formula, space group, case, theory, remark, result, lab value
monoclinic LaTaO4, P21/c, +0.5% uniaxial strain along [010], r2SCAN, -, longest distance from O to its first shell of neighbours 2.050 Å; mean transverse strain -0.149 %, -
W2MoGeSi5, Cm, +3% uniaxial strain along [001], PBE, -, lattice constant a 8.583 Å; lattice constant b 3.220 Å; lattice constant c 10.04 Å; density 8.798 g/cm³; mean distance to the nearest neighbour 2.612 Å; shortest distance from Ge to its first shell of neighbours 2.606 Å, -
cubic perovskite BaRuO3, Pm-3m, at 2 GPa, PBEsol, doubtful, magnetic moment 0.22 μB/atom, "BaRuO3 (3C cubic perovskite, Pm-3m) at ambient pressure: saturation moment per atom = 0.16 μB"
FeLaO3, Pm-3m, -, LDA, -, density of states within about 0.2 eV of the Fermi level 0.513 states/eV per atom; spin polarisation near the Fermi level -66.42 %; largest spin moment on one atom 2.202 μB, "FeLaO3 (orthorhombic perovskite, Pnma): ordered moment = 4.6 μB (for Fe)"